[DFT-PBEsol] Ge2Si3C3Sn2 (R3m, No. 160): ΔH_f = 0.49 eV atom⁻¹
[DFT (LDA)] Ti2CSn MAX phase (P63/mmc), neutral Ti-on-Sn antisite, 32-atom cell: DOS within ~0.4 eV of E_F = 0.578 states/eV per atom
[DFT (r2SCAN)] Na2Li2TeSe (R3m), Zn substituting for Na (next to 6 Li, 1 Se and 3 Te), 12.5% Zn: computed largest eigenvalue gap in the neighborhood of the Fermi level = 2.006 eV, computed E_LUMO − E_HOMO = 0.000 eV
[hybrid DFT (HSE06)] InSb, (110) face, 6.9 Å thick film: ionization potential = 4.97 eV [measured: ionisation energy = 4.77 eV (single crystal, (110) face, 300 K, p-type, 5e14 cm-3, photoelectric emission)]
[MACE-MPA-0 (machine-learned potential)] Si3C2Ge (Imm2, No. 44), (100) face, 4.8 Å thick film: surface energy σ = 1.32 J m-2
[PET-OMat-S (machine-learned potential)] MoP (P-6m2), (11-20) surface, 8.1 Å film: surface energy σ = 2.30 J m-2
[DFT-PBEsol] TiNiS2 (Imm2, No. 44): ΔH_f = -1.06 eV atom⁻¹
[MACE-MPA-0 (machine-learned potential)] CdHgSSe (R3m), (11-20) surface, 6.3 Å film: surface energy σ = 0.23 J m-2
[r2SCANh] CdCl2-type NiCl2, -2% biaxial strain in the (0001) plane: computed largest eigenvalue gap in the neighborhood of the Fermi level = 3.443 eV, computed E_LUMO − E_HOMO = 3.443 eV, largest on-site spin moment = 1.608 μB [measured: unstrained NiCl2 (CdCl2 type, R-3m): ordered moment = 2.11 μB (for Ni); unstrained NiCl2 (R-3m): band gap = 4.7 eV (single crystal, 100 K, photoconductivity)]
[GLLB-SC] KYS2 (R-3m, No. 166): computed smallest direct gap = 5.217 eV
[r2SCAN+D3(BJ)] AgAl5S8 (F-43m), neutral Ag-on-S antisite (next to 1 Ag and 3 Al), 28-atom cell, from the pure elements (remark: doubtful: it includes the strain energy of another functional's geometry): energy of formation = 4.78 eV
[rev-vdW-DF2] Pt3S2Se4 (C2/m, No. 12), two-dimensional (2D) nanosheet, layer count 1: ΔH_f = -0.31 eV atom⁻¹
[revPBE] SnGeO4 (P2_1/c, No. 14), (010) face, 4.6 Å thick film: ionization potential = 7.82 eV
[PBE+D3] SnO2 (Pbca): computed smallest direct gap = 1.097 eV [measured: SnO2 (P42/mnm): band gap = 3.6 eV (bulk)]
[DFT (LDA)] Mg (R-3m, No. 166), (0001) face, 20.8 Å thick film: DOS within ~0.2 eV of E_F = 0.427 states/eV per atom
[DFT-PBE] TaWSi4 (C2/m, No. 12), (100) face, 12.0 Å thick film: DOS within ~0.2 eV of E_F = 0.504 states/eV per atom
[DFT (r2SCAN)] Ge2SeTe (Cm, No. 8), (010) face, 6.1 Å thick film: electron affinity χ = 4.29 eV
[DFT (r2SCAN)] MnGa4 (Im-3m, No. 229), C(i)^× defect, Ga-rich limit, 30-atom supercell (remark: doubtful: it includes the strain energy of another functional's geometry): energy of formation = 3.04 eV
[DFT (r2SCAN)] Sr3HfTi2O9 (Cmmm, No. 65), Bi(Ti) defect, substituted fraction x = 1/4: total magnetic moment per cell = 1 μB, largest on-site spin moment = 0.198 μB
[PET-OMAD-S (machine-learned potential)] Cd2Zn4S3Te3 (Cm, No. 8), I(Te) defect (site 2 of 3), substituted fraction x = 1/9: substitution energy = 0.05 eV
[DFT (LDA)] MgO, (110) face, 8.9 Å thick film: ionization potential = 4.61 eV [measured: MgO (Fm-3m): ionisation energy = 6.7 eV (MIES)]
[DFT-PBE] TiMo5Co4Si6 (Amm2): computed energy gap = 0.00 eV
[DFT-PBEsol] Ta2NbTe6 (C2/m, No. 12): cell volume per atom = 25.5 Å³ per atom
[DFT-PBEsol] Sr2Pt2Cd (Immm), (100) surface, 9.1 Å film: mean NN distance = 2.789 Å, film thickness measured between the outermost atomic centers = 7.072 Å, shortest interatomic distance d_min = 2.594 Å
[DFT-PBE] Mn2Fe3, (100) surface slab, ~10 Å slab cut parallel to the {211} planes of the cubic parent structure: work function = 4.43 eV
[DFT-PBEsol] CsLuS2 (P6_3/mmc, No. 194), (11-20) face, 9.9 Å thick film: computed energy gap = 2.09 eV
[DFT-PBEsol] spinel CdGa2O4, Va(Ga)^× defect, 28-atom host supercell: total magnetic moment per cell = 3 μB, largest on-site spin moment = 0.373 μB
[DFT-PBEsol] NaBiSSe (R3m, No. 160): ΔH_f = -0.75 eV atom⁻¹
[DFT (r2SCAN)] L10 PdNi, (110) face, 7.5 Å thick film: work function = 4.88 eV
[r2SCAN+rVV10] CoRhAl2 (P4/mmm), (110) surface, 8.3 Å film: DOS within ~0.2 eV of E_F = 0.327 states/eV per atom, spin polarization near E_F = -23.26 %, largest on-site spin moment = 1.149 μB
[DFT (r2SCAN)] hexagonal La2O3 (P-3m1, No. 164), Va(La)^× defect, 30-atom host supercell: total magnetic moment per cell = 2.999 μB, largest on-site spin moment = 0.358 μB
[AM05] Si3Ge5 (P3m1, No. 156), P(Ge) defect (site 3 of 5), x_P = 5% (remark: doubtful): total magnetic moment per cell = 0.252 μB, largest on-site spin moment = 0.035 μB